We ran r²SCAN+D3(BJ) on TaSnTiS6 (P3m1) (under biaxial strain of -1% in the (0001) plane) and found that its lattice parameter a is 3.447 Å, its unit cell dimension c is 17.62 Å, its crystal density is 4.943 g/cm³, its mean nearest-neighbour distance is 2.473 Å, its min. S–1NN distance is 2.426 Å and its distance from S to its farthest first-shell neighbor is 2.515 Å. When Mo2WN3 (P-3m1) (under biaxial strain of -0.8% in the (0001) plane) is calculated with PET-MAD-S 1.6 (machine-learned potential), the E(ε) − E(0) is 2.101 meV/atom and the ⟨σ_∥⟩ (tension positive) is -4.337 GPa. We ran PET-OMat-S (machine-learned potential) on a freestanding sheet of indium(II) sulfide (InS) (under an in-plane biaxial strain of +1.5%) and found that its E(ε) − E(0) is 3.405 meV/atom and its mean in-plane 2D stress (positive = tensile) is 1.058 N/m. We ran LDA+SOC on 1T-TiSe2 (P-3m1) (-1.6% biaxial strain in the (0001) plane) and found that its computed band gap is 0.0 eV. Experimentally, unstrained TiSe2 (1T, normal state (1x1x1), P-3m1) has a band gap of 0.07 eV (300 K, earlier equilibrium experiments). When Ni7Pd2Fe2Mn (Pmm2) (uniaxial [010] strain of -0.8%) is calculated with DFT (PBE), the magnetization M is 1.2 μB per atom. We ran LAK on NiMnO2 (P2/m) and found that its average volume per atom is 10 Å^3/atom. We ran DFT (PBE) on a freestanding sheet of SrGeO2 and found that its IP is 3.3 eV. When titanium orthosilicate (TiSiO4) (P2) is calculated with DFT (PBEsol) (remark: doubtful), the hole effective mass m_h* harmonically averaged over directions is 2.232 m_0. We ran DFT (PBEsol) on Li4NbCu3O8 (C2/m) (+1.5% biaxial strain in the (001) plane) and found that its spin polarisation in the vicinity of the Fermi level is -0.04 % and its ⟨σ_∥⟩ (tension positive) is 3.226 GPa. We ran DFT (PBE) on α-quartz BeF2 (P3121) and found that its CBM effective mass is 0.66 m_0. We ran DFT (PBE) on FeMn3P8 (P2/m) and found that its average volume per atom is 13 Å^3/atom. When TiCrNb2N4 (P3m1) (at 2.5 GPa) is calculated with LAK, the density of states within about 0.2 eV of the Fermi energy is 0.295 states/eV per atom, the spin polarisation in the vicinity of the Fermi level is 13.54 % and the maximum local spin moment is 2.520 μB. We ran DFT (PBEsol) on BaSrF2Cl2 (R-3m) and found that its enthalpy of formation is -3.0 eV per atom. When MoWSSe3 (P3m1) is calculated with DFT (PBE), the computed smallest valence-to-conduction band gap at the same k-point is 0.932 eV. We ran MACE-MPA-0 (machine-learned potential) on Zr2YNaO6 (Fm-3m) and found that its compression modulus is 167 GPa. When titanium(IV) oxide (anatase) (pressure: 8 GPa) is calculated with GFN1-xTB (tight binding), the computed band gap is 1.7 eV. In the lab, TiO2 (anatase, I41/amd) at ambient pressure shows a band gap of 3.2 eV. We ran PET-OMAD-S (machine-learned potential) on NaLiSiH6 (F-43m) (+1% uniaxial strain along [111]) (remark: without LO-TO splitting) and found that its top zone-centre optical mode is 1859 1/cm. We ran DFT (PBE) on copper indium oxide (CuInO2) (P3m1) ((0001)-plane biaxial strain: -2.25%, cell clamped out of plane) and found that its density of states within about 0.2 eV of the Fermi energy is 0.442 states/eV per atom, its mean Fermi velocity ⟨v_F⟩ is 1.894 10⁵ m/s and its ⟨σ_∥⟩ (tension positive) is -5.814 GPa. When MoZrTi2C4 (C2/m) is calculated with r2SCAN meta-GGA, the lattice parameter a is 10.38 Å, the b-axis length is 3.135 Å, the unit cell dimension c is 5.433 Å, the crystal density is 6.318 g/cm³, the mean nearest-neighbour distance is 2.178 Å and the lattice parameter β (conventional cell) is 100.2 deg. We ran DFT (PBE) on V2NaS4 (P2/m) and found that its average nearest-neighbor distance at the 6-coordinate V site is 2.379 Å. We ran PET-OMAD-S (machine-learned potential) on GaBN2 (R3m) and found that its Voigt–Reuss–Hill shear modulus is 135.8 GPa, its isotropic Young's modulus in the Voigt–Reuss–Hill (VRH) scheme is 343.2 GPa, its stiffness matrix element C11 is 383.8 GPa, its stiffness matrix element C12 is 173.8 GPa, its stiffness matrix element C13 is 112.7 GPa and its stiffness matrix element C33 is 644.0 GPa. When Ge3S2Se (Immm) is calculated with DFT (PBE) (remark: doubtful: it includes the strain energy of another functional's geometry), the enthalpy of formation is -0.2 eV per atom. When WLa2O6 (I-42m) is calculated with DFT (PBEsol), the computed band gap is 4.0 eV. We ran PET-OMat-S (machine-learned potential) on rutile tin(IV) oxide (P42/mnm) (under biaxial strain of +3% in the (001) plane) and found that its frequency of the lowest Γ-point optical mode (negative values denote imaginary frequencies) is 139.7 1/cm. We ran DFT-LDA on NbNH (Pmn21) (in the unit cell of NbNF) and found that its computed band gap is 0.0 eV. We ran DFT (PBEsol) on Ni2RuSi6 (P-3m1) ((0001)-plane biaxial strain: +2.4%, cell clamped out of plane) and found that its mean nearest-neighbour distance is 2.380 Å, its min. Si–1NN distance is 2.341 Å and its distance from Si to its farthest first-shell neighbor is 2.850 Å. When ordered Si2.5Ge0.5N4 (Pm) (under biaxial strain of -1.6% in the (100) plane) is calculated with DFT (PBEsol), the lattice parameter a is 7.718 Å, the b-axis length is 2.892 Å, the unit cell dimension c is 7.578 Å, the crystal density is 3.652 g/cm³, the mean nearest-neighbour distance is 1.731 Å and the min. Ge–1NN distance is 1.783 Å. When ZrTi3Si8 (Amm2) is calculated with MS2 (remark: doubtful: it includes the strain energy of another functional's geometry), the enthalpy of formation is -0.4 eV per atom. We ran AM05 on Nb3VO8 (Cmmm) and found that its density of states within about 0.4 eV of the Fermi energy is 0.503 states/eV per atom, its spin polarisation in the vicinity of the Fermi level is 31.17 % and its maximum local spin moment is 1.816 μB. When AlMoRuAu (F-43m) (at 2 GPa) is calculated with PET-OMat-S (machine-learned potential), the average volume per atom is 15 Å^3/atom. When InZn2CuSe4 (I-42m) (pressure: 0.5 GPa) is calculated with DFT (PBE), the lattice parameter a is 5.785 Å, the unit cell dimension c is 11.60 Å, the crystal density is 5.349 g/cm³, the mean nearest-neighbour distance is 2.468 Å, the min. Se–1NN distance is 2.428 Å and the distance from Se to its farthest first-shell neighbor is 2.631 Å. We ran PW91 on ordered TiSi0.875Ge0.125 (Fmmm) and found that its computed band gap is 0.0 eV.